## NbPt2(110) slab in No. 139, 9.6 Å thick film
DFT (r2SCAN) results
surface energy per unit area: 1.8 J m-2

## Sr2Au4AgGa3 in No. 21, neutral Ag on the Au site (AgAu) (site 1 of 3), 30 atoms per supercell, pure elements as reference
MS-PBEl results
remark: doubtful: it includes the strain energy of another functional's geometry
formation enthalpy: 0.6 eV

## Cs2Po5(001) slab in No. 12, 5.3 Å thick film
DFT (PBEsol) results
electron affinity: 2.6 eV

## Rb2NaTlF6 in No. 225, Pb at the Tl position (PbTl), 1 of 4 replaced
optB88-vdW results
remark: doubtful: it includes the strain energy of another functional's geometry
substitution energy: -0.5 eV

## BaIr2B2(101) slab in No. 139, 11.1 Å thick film
DFT (PBEsol) results
surface energy per unit area: 1.7 J m-2

## In2AlP3 in No. 6, neutral P interstitial (P_i), 24 atoms per supercell, pure elements as reference
DFT (PBEsol) results
remark: doubtful
formation enthalpy: 2.7 eV

## Pb3Sn2SeTe4 in No. 8, As at the Te position (AsTe) (site 2 of 4), 1 of 12 replaced
DFT (r2SCAN) results
a-axis lattice constant: 7.721 angstrom
lattice parameter b: 4.498 angstrom
cell parameter along the c axis: 18.66 angstrom
average of the 6 shortest interatomic distances from the doping site: 3.002 angstrom
per-atom volume change ΔV/V0: -2.112 %

## chalcopyrite CdSiAs2 in I-42d
hybrid DFT (HSE06) results
a-axis lattice constant: 5.916 angstrom
cell parameter along the c axis: 10.95 angstrom
experiment: a = 5.884, c = 10.882 Å (chalcopyrite, 298 K)

## WMo2S3Te3 in No. 8, two-dimensional (2D) nanosheet, 2 ML
rVV10 results
remark: doubtful
work function: 5.9 eV

## AgCu9 in C2/m, (100) surface, 4.0 Å film
DFT (r2SCAN) results
surface energy per unit area: 1.8 J m-2

## Ti2TaNbC3(11-20) slab in No. 160, 6.2 Å thick film
hybrid DFT (HSE06) results
calculated energy band gap: 0.0 eV

## geikielite (MgTiO3) in R-3, Ga substituting for Mg, 1 in 8
MACE-MPA-0 (machine-learned potential) results
substitution energy: 2.3 eV

## Rh2AsSb(001) slab in No. 14, 8.7 Å thick film
r2SCAN+SOC results
DOS within ~0.2 eV of EF: 0.619 states/eV per atom

## Y8IrZn2 in No. 2, neutral Y on the Zn site (YZn), 33-atom supercell
rev-vdW-DF2 results
DOS within ~0.4 eV of EF: 0.950 states/eV per atom

## Sr2ScO3F(100) slab in No. 129, 10.1 Å thick film
hybrid DFT (HSE06) results
calculated energy band gap: 3.8 eV
experiment: bulk Sr2ScO3F (K2MgF4-type layered perovskite, I4/mmm): band gap = 5.38 eV (powder, diffuse reflectance spectroscopy)

## ZnO (zinc(II) oxide), Au at the Zn position (AuZn), 1 of 18 replaced
DFT (r2SCAN) results
a-axis lattice constant: 3.241 angstrom
cell parameter along the c axis: 5.276 angstrom
average of the 4 shortest interatomic distances from the doping site: 2.245 angstrom
per-atom volume change ΔV/V0: 1.583 %

## La2AgSi3 in No. 69
DFT (PBEsol) results
DOS within ~0.4 eV of EF: 0.414 states/eV per atom

## Ca8PtIn2(001) slab in No. 12, 13.5 Å thick film
hybrid DFT (HSE06) results
calculated energy band gap: 0.0 eV

## IrPdGe2 in No. 31, neutral Ge on the Pd site (GePd), 32-atom supercell
DFT (r2SCAN) results
DOS within ~0.4 eV of EF: 0.259 states/eV per atom

## MnBi2S4 in No. 2, Sb at the Mn position (SbMn) (site 2 of 2), 1 of 4 replaced
MACE-MPA-0 (machine-learned potential) results
remark: not the ground state
substitution energy: 1.1 eV

## GaAlS3, neutral Ga-on-Al antisite in a sheet, 20-atom cell, from the pure elements
hybrid DFT (HSE06) results
formation enthalpy: 1.4 eV

## GeSi3(001) slab in No. 59, 21.9 Å thick hydrogen-passivated film
HSE12 results
electron affinity: 3.5 eV

## Ag2AuSn in No. 123, neutral Sn vacancy (VSn), 32 atoms per supercell, pure elements as reference
DFT (r2SCAN) results
formation enthalpy: 0.6 eV

## Ir2NiCu2Al5(010) slab in No. 38, 6.3 Å thick film
HISS results
remark: doubtful: it includes the strain energy of another functional's geometry
surface energy per unit area: 1.6 J m-2

## CdZn4S4Se in No. 119
hybrid DFT (HSE06) results
calculated energy band gap: 2.7 eV

## ScNi2B in P3212, Ag substituting for Ni, 1 in 18
hybrid DFT (HSE06) results
remark: doubtful: it includes the strain energy of another functional's geometry
substitution energy: 1.7 eV

## NiFe(101) slab in No. 141, 12.5 Å thick film
rev-vdW-DF2 results
remark: doubtful: it includes the strain energy of another functional's geometry
surface energy per unit area: 2.8 J m-2

## FrCrSe2(11-20) slab in No. 160, 3.9 Å thick film
r2SCAN+SOC results
surface energy per unit area: 0.2 J m-2

## Ti3VRu8Ni4 in No. 139
hybrid DFT (HSE06) results
DOS within ~0.4 eV of EF: 0.657 states/eV per atom
largest normal-mode wavenumber at the simulation cell's Brillouin-zone center: 265.6 cm-1
excess enthalpy over a mechanical mixture of P4/mmm VRu2Ni and P4/mmm TiRu2Ni: -3.060 meV atom⁻¹

## Li6S2Se in I4/mmm, (101) surface, 11.9 Å film
DFT (r2SCAN) results
electron affinity: 1.4 eV

## Ca2AgAl7 in No. 115, Cd at the Ag position (CdAg), 1 of 4 replaced
DFT (r2SCAN) results
DOS within ~0.4 eV of EF: 0.227 states/eV per atom

## Au5CuSn6 in No. 162
DFT (PBEsol) results
remark: without LO-TO splitting
ω_max(Γ): 188 cm-1